crystal; space group; system; measured; functional; remark; result
LuMn6Sn4Ge2; P6/mmm; -; -; DFT-PBE; -; net magnetization 0.97 μ_B/atom
PtPd2NiGe4; Pm; -4.5% biaxial strain in the (001) plane, other dimensions held; -; DFT-r2SCAN; -; "electronic DOS in a window of about ±0.2 eV centered on the Fermi energy 0.288 states/eV per atom; strain energy 75.03 meV per atom; mean in-plane stress σ∥ (positive = tensile) -19.35 GPa"
Cs2LiVO4; Cmc2_1; biaxially strained by -1% in the (001) plane; Cs2LiVO4 (Cmc21): a = 6.105, b = 12.226, c = 8.155 Å (diffraction, on the paper's own axes); DFT-PBEsol; -; "unit-cell parameter a 5.939 Å; lattice constant b 12.00 Å; c 8.181 Å; volumetric mass density 4.416 g/cm^3; average nearest-neighbor distance ⟨dNN⟩ 2.071 Å; shortest bond length from Li to its first coordination sphere 1.895 Å"
Zr2Si; I4/mcm; +1.5% biaxial strain in the (001) plane; unstrained Zr2Si (I4/mcm): volume 19.39 Å³/atom (diffraction); DFT-PBEsol; -; mean atomic volume 19.3 A^3/atom
Sr2TiSnS6; P-3m1; -; -; DFT-PBEsol; -; ΔHf -1.26 eV per atom
La2Ni8InGa; P-6m2; -; -; MACE-MPA-0 (machine-learned potential); -; ΔHf -0.33 eV per atom
hexagonal GaP; -; -; -; MS2; -; total energy per atom referenced to the zinc-blende (B3) structure 9.18 meV per atom
CsPbSnI5; Fmmm; -; -; DFT (LDA); doubtful; electron effective mass 0.33 m_e